Computed values

At the HSE06 hybrid DFT level, Ba2NbIrO6 [Fm-3m] shows a formation energy of -2.5 eV per atom.

According to r2SCAN+rVV10, Sb4O3 [R-3m] has a formation energy of -0.5 eV per atom.

According to WC, La6IrO12 [R-3] ((0001) biaxial strain, ε = +3%) has a net magnetic moment of 0.2 μB per atom.

According to r2SCAN meta-GGA, C12H28NiP2Se4 [P21/c] (P = 3 GPa) has a mean electron effective mass of 2.33 electron masses.

According to r2SCAN meta-GGA, RuCoSi [P4/nmm] (remark: doubtful) has a volume of 12 Å³ per atom.

At the DFT-LDA level, B20 RhSn (P = 4.5 GPa) shows a density of states within about 0.2 eV of the Fermi level of 0.281 states/eV per atom.

According to DFT-LDA, La4In5Te13 [Pbam] has a density of states within about 0.4 eV of the Fermi level of 0.222 states/eV per atom.

According to MACE-MPA-0 (machine-learned potential), PtCo2 [Fd-3m] has a volume of 13 Å³ per atom.

At the GGA-PBEsol level, inverse Heusler Mn2CoSi shows a volume of 11 Å³ per atom.

At the r2SCAN meta-GGA level, Cd7S3Te4 [R3m] shows a lattice constant a of 4.435 Å, a lattice constant c of 76.19 Å, a density of 5.350 g/cm³ and a mean distance to the nearest neighbour of 2.665 Å.

At the HSE06 hybrid DFT level, Co6SnTeSe [I4mm] (spins ferromagnetic) shows a theoretical band gap of 0.0 eV.

As measured, unstrained CuInTe2 (I-42d) has a volume of 29.33 Å³/atom (diffraction). At the GGA-PBEsol level, chalcopyrite CuInTe2 ((001) biaxial strain, ε = +1%) shows a volume of 30 Å³ per atom.

At the GGA-PBEsol level, Zr2Fe2GeSb [I-42d] shows a net magnetic moment of 0.5 μB per atom.

At the r2SCAN+rVV10 level, Nb3Cu [Cmmm] shows a volume of 16 Å³ per atom.

According to optB88-vdW, In2Si2O7 [P21/m] (remark: doubtful) has a hole mass (harmonic mean over directions) of 3.785 m_e.

According to MACE-MPA-0 (machine-learned potential), Al2SSe2 [Cc] (under uniaxial strain of -1% in the [001] direction) has an energy relative to the unstrained cell of 0.518 meV/atom and a uniaxial stress, positive in tension of -0.668 GPa.